According to MACE-MPA-0+D3(BJ) (machine-learned potential), Hf$_{2}$O$_{6}$RbSc (Amm2, No. 38) (remark: without LO-TO splitting) has a maximum zone-center phonon frequency (no LO-TO splitting) of 800 1/cm.
According to revPBE, C15 Cr$_{2}$Hf (remark: without LO-TO splitting) has a maximum zone-center phonon frequency (no LO-TO splitting) of 348 1/cm.
According to PET-OMat-S (machine-learned potential), GaIn$_{3}$P$_{3}$Sb (Pmm2, No. 25) (remark: without LO-TO splitting) has a maximum zone-center phonon frequency (no LO-TO splitting) of 316 1/cm.
At the PET-OMAD-S (machine-learned potential) level, La$_{3}$Mo$_{2}$N$_{3}$O$_{4}$ (Immm, No. 71) (remark: without LO-TO splitting) shows a maximum zone-center phonon frequency (no LO-TO splitting) of 700 1/cm.
At the GGA-PBEsol level, O$_{6}$SnSr$_{2}$Ti (Fm$\bar{3}$m, No. 225) (remark: without LO-TO splitting) shows a maximum zone-center phonon frequency (no LO-TO splitting) of 822 1/cm.
According to GGA-PBE, A15 Mo$_{3}$Os (remark: without LO-TO splitting) has a maximum zone-center phonon frequency (no LO-TO splitting) of 277 1/cm.
Experimentally, unstrained O2Sn (rutile, P42/mnm) has a highest zone-centre phonon of 776 cm⁻¹ (B2g Raman). According to GGA-PBE, rutile O$_{2}$Sn (P4$_{2}$/mnm, No. 136) (-2.4% (110) biaxial strain) (remark: without LO-TO splitting) has a maximum zone-center phonon frequency (no LO-TO splitting) of 763 1/cm.
At the MACE-MPA-0 (machine-learned potential) level, O$_{6}$PbSnZr$_{2}$ (P4/mmm, No. 123) (remark: without LO-TO splitting) shows a maximum zone-center phonon frequency (no LO-TO splitting) of 736 1/cm.
Experiment gives unstrained InP (zinc blende (B3), F-43m) a highest zone-centre phonon of 306.9 cm⁻¹ (confocal micro-Raman). At the GGA-PBE level, wurtzite InP (P6$_{3}$mc, No. 186) (+1.6% uniaxial deformation along [1$\bar{1}$00], cell otherwise fixed) (remark: without LO-TO splitting) shows a maximum zone-center phonon frequency (no LO-TO splitting) of 310 1/cm.
According to MACE-MPA-0 (machine-learned potential), B$_{2}$O$_{6}$PbSi (R$\bar{3}$, No. 148) (remark: without LO-TO splitting) has a maximum zone-center phonon frequency (no LO-TO splitting) of 1196 1/cm.
At the GGA-PBEsol level, SrB6 (Pm-3m) (-0.8% uniaxial strain along [110]) (remark: without LO-TO splitting) shows a maximum zone-center phonon frequency (no LO-TO splitting) of 1232 1/cm.
At the MACE-MPA-0 (machine-learned potential) level, Zr2InBiTe2 (P-4m2) (remark: without LO-TO splitting) shows a maximum zone-center phonon frequency (no LO-TO splitting) of 184 1/cm.
At the MACE-MPA-0+D3(BJ) (machine-learned potential) level, AlK$_{2}$LaTe$_{4}$ (C2/m, No. 12) (remark: without LO-TO splitting) shows a maximum zone-center phonon frequency (no LO-TO splitting) of 192 1/cm.
According to PET-OMAD-S (machine-learned potential), Br$_{3}$CsI$_{3}$RbTi (C2, No. 5) (remark: without LO-TO splitting) has a maximum zone-center phonon frequency (no LO-TO splitting) of 260 1/cm.
At the GGA-PBE level, LuN$_{3}$Sc$_{2}$ (Immm, No. 71) (+1.6% uniaxial deformation along [001]) (remark: without LO-TO splitting) shows a maximum zone-center phonon frequency (no LO-TO splitting) of 530 1/cm.
Measurements on MgO3Ti (R-3) find a highest zone-centre phonon of 714 cm⁻¹ (powder, 293 K, Raman spectroscopy). According to SCAN, cubic perovskite MgO$_{3}$Ti (remark: without LO-TO splitting) has a maximum zone-center phonon frequency (no LO-TO splitting) of 653 1/cm.
At the MACE-MPA-0 (machine-learned potential) level, AuNaTe (P6$_{3}$/mmc, No. 194) (+1% uniaxial deformation along [0001]) (remark: without LO-TO splitting) shows a maximum zone-center phonon frequency (no LO-TO splitting) of 142 1/cm.
According to GGA-PBEsol, Bi$_{2}$ClO$_{4}$Y (P4/mmm, No. 123) (+2.25% (110) biaxial strain) (remark: without LO-TO splitting) has a maximum zone-center phonon frequency (no LO-TO splitting) of 522 1/cm.
At the PET-OMat-S (machine-learned potential) level, α-Zr (P6$_{3}$/mmc, No. 194) (remark: without LO-TO splitting) shows a maximum zone-center phonon frequency (no LO-TO splitting) of 138 1/cm.
At the PBE+D3(BJ) level, MoS$_{2}$Se$_{2}$W (P$\bar{6}$m2, No. 187) (+1% (0001) biaxial strain) (remark: without LO-TO splitting) shows a maximum zone-center phonon frequency (no LO-TO splitting) of 450 1/cm.
According to MACE-MPA-0 (machine-learned potential), O$_{6}$Pb$_{2}$SnTi (P4/mmm, No. 123) (remark: without LO-TO splitting) has a maximum zone-center phonon frequency (no LO-TO splitting) of 704 1/cm.
Experimentally, unstrained InSe (P63/mmc) has a highest zone-centre phonon of 227 cm⁻¹ (micro-Raman at room temperature). According to DFT-LDA, β-InSe (P6$_{3}$/mmc, No. 194) (+1.6% (0001) biaxial strain) (remark: without LO-TO splitting) has a maximum zone-center phonon frequency (no LO-TO splitting) of 222 1/cm.
At the MACE-MPA-0 (machine-learned potential) level, Hg$_{2}$Ir$_{2}$O$_{7}$ (Fd$\bar{3}$m, No. 227) (remark: without LO-TO splitting) shows a maximum zone-center phonon frequency (no LO-TO splitting) of 607 1/cm.
At the PET-OMat-S+D3(BJ) (machine-learned potential) level, N$_{2}$SiZn (R3m, No. 160) (-2.4% (0001) biaxial strain) (remark: without LO-TO splitting) shows a maximum zone-center phonon frequency (no LO-TO splitting) of 1037 1/cm.
At the MACE-MPA-0 (machine-learned potential) level, AlFeO3 (R3c) (remark: not the ground state; without LO-TO splitting) shows a maximum zone-center phonon frequency (no LO-TO splitting) of 614 1/cm.
According to GGA-PBEsol, AlMo (Cmmm) (remark: without LO-TO splitting) has a maximum zone-center phonon frequency (no LO-TO splitting) of 366 1/cm.
According to DFT-LDA, Cd$_{2}$MgS$_{2}$Se (P3m1, No. 156) (-2.4% (11$\bar{2}$0) biaxial strain) (remark: without LO-TO splitting) has a maximum zone-center phonon frequency (no LO-TO splitting) of 365 1/cm.
According to GGA-PBEsol, GeSiO4 (Cmmm) (at 6 GPa) (remark: without LO-TO splitting) has a maximum zone-center phonon frequency (no LO-TO splitting) of 900 1/cm.
At the PET-OMat-S (machine-learned potential) level, delta-NW (+0.5% uniaxial deformation along [1$\bar{1}$00]) (remark: without LO-TO splitting) shows a maximum zone-center phonon frequency (no LO-TO splitting) of 389 1/cm.
According to DFT-LDA, HgO$_{2}$Zn (R3m, No. 160) (remark: without LO-TO splitting) has a maximum zone-center phonon frequency (no LO-TO splitting) of 589 1/cm.
At the PET-MAD-S 1.6 (machine-learned potential) level, MoN$_{3}$Zr$_{2}$ (P$\bar{3}$m1, No. 164) (remark: without LO-TO splitting) shows a maximum zone-center phonon frequency (no LO-TO splitting) of 560 1/cm.
As measured, CdTe (F-43m) has a highest zone-centre phonon of 141 cm⁻¹ (Raman scattering). According to DFT-LDA, NaCl-type CdTe (remark: without LO-TO splitting) has a maximum zone-center phonon frequency (no LO-TO splitting) of 89 1/cm.